First-principles data

| compound | symmetry | system | functional | remark | result | lab value |
|---|---|---|---|---|---|---|
| zirconium ditelluride | - | two-dimensional crystal | PET-OMat-S (machine-learned potential) | - | mean in-plane Young's modulus of the sheet 39.21 N/m | - |
| SrBr2 | R-3m | - | LDA | - | calculated band gap 4.14 eV | - |
| Co3Fe | I4/mmm, tetragonal | - | PBEsol | - | bulk modulus 230 GPa | - |
| Nb2MoWSe8 | Pm | +2% biaxial strain in the (001) plane | rev-vdW-DF2 | - | reflectance at 589 nm 41.27 %; refractive index at 589 nm 4.405; extinction coefficient at 589 nm 0.886; refractive index at 193 nm 1.344; extinction coefficient at 193 nm 2.140 | - |
| C5H4As2O3Se2 | P-1, triclinic | at 2 GPa | r2SCAN+D4 | doubtful | hole mass (harmonic mean over directions) 1.882 m_e | - |
| BiSe6Sr2Ti | R-3, rhombohedral | - | PBEsol | doubtful: the average over energy may be far from the value at the Fermi level itself, and can even change the other way | density of states within about 0.2 eV of the Fermi level 0.546 states/eV per atom | - |
| Hf3Pt | Pm-3n, cubic | - | SevenNet-l3i5 (machine-learned potential) | - | bulk modulus 155 GPa | - |
| Be2Mg3Se2Te3 | Imm2, orthorhombic | - | PBEsol | - | bulk modulus 49 GPa | - |
| CoAgSn2 | P-3m1 | on the lattice of CoCuSn2 | WC | - | calculated band gap 0.00 eV | - |
| HfSi4TiW2 | Pmmm, orthorhombic | - | r2SCAN+SOC | - | density of states within about 0.2 eV of the Fermi level 0.491 states/eV per atom | - |
| Co9FePd2 | P3m1, trigonal | constrained to the FeCo9Ni2 lattice | EAM (force field) | - | elastic constant C44 59.59 GPa; Poisson's ratio (Hill average) 0.369; longitudinal speed of sound in a polycrystal 5.756 km/s; transverse speed of sound in a polycrystal 2.623 km/s; elastic Debye temperature 394.4 K | - |
| Ag5Ba | P6/mmm, hexagonal | - | r2SCAN | - | density of states within about 0.2 eV of the Fermi level 0.501 states/eV per atom | - |
| AsFO | P2_1, monoclinic | - | HISS | - | electron effective mass 1.07 electron masses | - |
| ruthenium(VIII) oxide | C2/c, monoclinic | at 2 GPa | SCAN | doubtful | hole mass (harmonic mean over directions) 4.542 m_e | - |
| InPS2 | R-3m, rhombohedral | - | RPA@r2SCAN | - | formation energy -0.07 eV per atom | - |
| cubic perovskite potassium magnesium trifluoride | - | - | TPSS | - | volume 13.0 Å³ per atom | volume = 12.67 Å³/atom (diffraction) |
| Al6AsN5 | P31m, trigonal | - | r2SCAN | doubtful | hole mass (harmonic mean over directions) 1.723 m_e | - |
| Rb2TeSeS4 | P1 | +2.4% uniaxial strain along [001], other dimensions held | r2SCAN+D3(BJ)-ATM | - | electron effective mass 0.79 electron masses | - |
| FeRh2S4 | P-1, triclinic | - | PBEsol | - | lattice constant a 3.429 Å; lattice constant b 5.973 Å; lattice constant c 5.998 Å; density 6.320 g/cm³; mean distance to the nearest neighbour 2.287 Å; shortest distance from S to its first shell of neighbours 2.277 Å | - |
| InRh2Ti2 | P4/mbm, tetragonal | constrained to the Ti2Co2In lattice | r2SCAN | - | density of states within about 0.2 eV of the Fermi level 0.603 states/eV per atom | - |
| Ca4N4Ti | P-1, triclinic | -1% strain applied along the [001] axis | MACE-MPA-0 (machine-learned potential) | - | energy relative to the unstrained cell 0.314 meV/atom; uniaxial stress, positive in tension -0.620 GPa | - |
| Fe6Ge4HfSi2 | P6/mmm, hexagonal | - | LDA | doubtful | magnetic moment 0.00 μB per atom | - |
| BiGaSe4 | Cmmm, orthorhombic | - | PBEsol | - | volume 26.8 Å³ per atom | - |
| BaBiFSe2 | P4/nmm, tetragonal | +1% strain applied along the [110] axis | HSE06 | - | mean transverse strain -0.274 % | - |